Computed values

monoclinic CdMg2O8Zn5 in #8 was studied in GGA-PBEsol, where its harmonic mean of the directional hole effective masses equals 0.689 m_e.
NbMoC2 in Pmm2 was studied in SCAN, where its atomic volume equals 11 Å³ per atom.
Experimentally, Ag (Fm-3m) has a plasma energy of 9.2 eV (Drude fit with constant interband permittivity) and a plasma energy of 9 eV (approximate, Drude plasma energy). hcp Ag was studied in GGA-PBE, where its DOS within ~0.2 eV of EF equals 0.293 states/eV per atom, its direction-averaged Drude plasma frequency equals 8.896 eV, its Drude ħω_p (ab-plane component) equals 8.889 eV, its Drude plasma frequency for light polarized along c equals 8.911 eV, its (ρλ)_avg over directions equals 8.598 10⁻¹⁶ Ω m² and its in-plane ρλ product equals 8.421 10⁻¹⁶ Ω m².
Within rVV10, an isolated sheet of As2Se2SnTe2 is found to have a mean 2D Young's modulus of 83.58 N/m.
Within MACE-MPA-0 (machine-learned potential), Be2YNbSi2 in P-3m1 is found to have an elastic stiffness c44 of 135.4 GPa.
tetragonal Mg2O2SbY in #139 (external pressure of 4 GPa) was studied in r²SCAN, where its DOS within ~0.2 eV of EF equals 0.019 states/eV per atom.
Sn3Si2C3 in Amm2 (on the lattice of Ge3Si2C3) was studied in GGA-PBE, where its average nearest-neighbour interatomic distance equals 1.899 Å and its average of the 2 shortest interatomic distances from the Sn site equals 2.132 Å.
tetragonal HgMgS2 in #123 was studied in PET-OMAD-S (machine-learned potential) (remark: without LO-TO splitting), where its ω_max(Γ) equals 278 cm⁻¹.
Within DFT-LDA, orthorhombic GePt4Si in #26 (remark: doubtful: it includes the strain energy of another functional's geometry) is found to have a heat of formation of -0.5 eV per atom.
In experiments on Nb2O5 (C2/c), the volume is 11.91 Å³/atom (diffraction). Within GGA-PBEsol, orthorhombic Nb2O5 in #59 is found to have an atomic volume of 14 Å³ per atom.
trigonal Ge2Sc2Te5 in #164 (biaxial ε∥ = -3%, (0001) plane) was studied in r2SCAN+rVV10, where its electron effective mass equals 0.62 m_e.
Within GGA-PBEsol, tetragonal InMgRuZr in #99 (+3% uniaxial deformation along [110], cell otherwise fixed) is found to have an average nearest-neighbour interatomic distance of 2.804 Å, a min. Ru–1NN distance of 2.693 Å and a d_max from Ru to its first coordination shell of 2.866 Å.
trigonal CCdSSi in #156 (-0.5% uniaxial deformation along [0001]) was studied in GGA-PBEsol, where its electron effective mass equals 0.32 m_e.
Within HSE06@PBE, hexagonal LiNaO4S in #173 is found to have a calculated lowest direct bandgap of 6.697 eV.
A sheet of Zr2Sn2SSe7 (+1.2% uniaxial strain in its plane, at right angles to a shortest lattice vector) was studied in GGA-PBEsol, where its a-axis lattice constant equals 7.370 Å, its lattice parameter b equals 13.46 Å, its average nearest-neighbour interatomic distance equals 2.637 Å, its out-of-plane distance between the outermost atoms equals 3.235 Å, its min. S–1NN distance equals 2.528 Å and its d_max from S to its first coordination shell equals 2.595 Å.
NaAs in P4/mmm was studied in PET-OMat-S (machine-learned potential), where its bulk modulus B0 equals 46 GPa.
Within PET-MAD-S 1.6 (machine-learned potential), In3PAsSb in P3m1 (remark: without LO-TO splitting) is found to have an ω_max(Γ) of 301 cm⁻¹.
Within DFT-LDA, YLuAl2O6 in P-3m1 (remark: doubtful: it includes the strain energy of another functional's geometry) is found to have a heat of formation of -3.6 eV per atom.
Experimentally, NiPt (P4/mmm) has a formation enthalpy of -19 kJ/mol (298 K, calorimetry). Within GGA-PBE, hexagonal NiPt in #187 is found to have a heat of formation of 0.0 eV per atom.
Within PBE+U, orthorhombic Ag2Ge2MnO6 in #43 is found to have a heat of formation of -1.6 eV per atom.
orthorhombic GeO4Si in #65 (biaxial ε∥ = -0.8%, (001) plane) was studied in SevenNet-l3i5 (machine-learned potential), where its strain energy equals 1.493 meV/atom and its avg. in-plane stress (+ = tension) equals -3.463 GPa.
Within GGA-PBEsol, trigonal BP2Sb in #156 (in the AlBP2 lattice) (remark: without LO-TO splitting) is found to have an ω_max(Γ) of 655 cm⁻¹.
NaVO2S in P4/mmm (on the lattice of NaTaO2S) was studied in GGA-PBEsol, where its average nearest-neighbour interatomic distance equals 2.224 Å and its average of the 4 shortest interatomic distances from the V site equals 1.958 Å.
Within GGA-PBE, orthorhombic GeHfO8Zr2 in #25 (remark: doubtful: it includes the strain energy of another functional's geometry) is found to have a heat of formation of -3.0 eV per atom.